Measurements on Tl2TeI6 (P21/c) find an optical gap of 1.47 eV (optical). Tl2TeI6 (P21/c) was studied in HSE06, where its calculated smallest valence-to-conduction band separation at the same k-point equals 2.16 eV.
Zr6Ti7B16 (R-3m) was studied in r2SCAN, where its mass density equals 5.42 g/cm³, its formation energy ΔEcp relative to the most competing phases equals 37 meV atom⁻¹, its cohesive energy Ec equals 6.61 eV atom⁻¹ and its density of states at the Fermi energy equals 0.24 per eV per atom.
KH₄F₅ (C222₁) was studied in r2SCAN+rVV10, where its enthalpy of formation equals -2.00 eV atom⁻¹.
ordered Mg₀.₅Cd₀.₅S (I4̄2d) was studied in r2SCANh, where its volume equals 23.9 Å³ per atom.
GaV₃O₆ (P1) was studied in r2SCAN+U+rVV10, where its mass density equals 5.29 g/cm³ and its formation energy ΔEcp relative to the most competing phases equals 21 meV atom⁻¹.
Within r2SCAN, Ca₂BeSc₂N₄ (I4/mmm) is found to have an enthalpy of formation of -1.48 eV atom⁻¹.
Experimentally, WS2 (C7, P63/mmc) has a formation enthalpy of -259.4 kJ/mol, or -0.8962 eV/atom (298.15 K). 3R-WS₂ was studied in r2SCAN+D4, where its enthalpy of formation equals -0.92 eV atom⁻¹.
KMo₂Cl₅F₂ (C2) was studied in r2SCAN, where its maximum altermagnetic spin splitting equals 0.10 eV, its mean altermagnetic band splitting equals 0.018 eV and its energy gain of the most stable altermagnetic configuration over the lowest non-altermagnetic one equals 0.4 meV per magnetic atom.
Ta₂Ni₉Zn (I4/mmm) was studied in r2SCAN, where its enthalpy of formation equals -0.30 eV atom⁻¹.
HfMn₂Pt₃Sb₃ (Imm2) was studied in r2SCAN, where its enthalpy of formation equals -0.75 eV atom⁻¹.
Within r2SCAN, Ba3Si2B6O16 (P-1) is found to have an enthalpy of formation of -2.92 eV atom⁻¹.
Within PBE, TiMo (Fd3̄m) is found to have a net magnetization of 0.00 μ_B/atom.
K2MnCrSe4 (I-4) was studied in PBE, where its net magnetization equals 0.88 μ_B/atom.
In the lab, Pt2Si (I4/mmm) shows a formation enthalpy of -213 kJ/mol (298 K). Within PBE, Pt2Si (Fm-3m) is found to have an enthalpy of formation of -0.70 eV atom⁻¹.
Within HSE06, Rb2HgF4 (Amm2) is found to have a net magnetization of 0.00 μ_B/atom.
KCoO2 (Pna21) was studied in r2SCAN, where its enthalpy of formation equals -1.45 eV atom⁻¹.
KMgP (P6₃/mmc) was studied in r2SCAN, where its mass density equals 1.90 g/cm³, its formation energy ΔEcp relative to the most competing phases equals 150 meV atom⁻¹ and its cohesive energy Ec equals 2.65 eV atom⁻¹.
Within r2SCAN, Gd₃Pd₃Sb₂As (P3m1) is found to have a calculated smallest valence-to-conduction band separation at the same k-point of 0.64 eV.
(SeOCl₂)(PO₂Cl₃) (P1) was studied in r2SCAN+rVV10, where its mass density equals 2.49 g/cm³, its formation energy ΔEcp relative to the most competing phases equals 164 meV atom⁻¹ and its cohesive energy Ec equals 3.02 eV atom⁻¹.
Within r2SCAN, RbCuCl3 (P4/mbm) is found to have an enthalpy of formation of -1.38 eV atom⁻¹.
Ba₃Nb₂O₈ (Cm) was studied in r2SCAN+rVV10, where its net magnetization equals 0.00 μ_B/atom.
Na2MgSnGe4 (I-42d) was studied in HSE06, where its calculated bandgap equals 0.85 eV.
Within r2SCAN, TaNiIr2 (Pmma) is found to have an enthalpy of formation of -0.59 eV atom⁻¹.
Within PBE, VWNi2B2 (P21/m) is found to have a mass density of 10.31 g/cm³, a formation energy ΔEcp relative to the most competing phases of 30 meV atom⁻¹, a cohesive energy Ec of 6.42 eV atom⁻¹ and a density of states at the Fermi energy of 0.60 per eV per atom.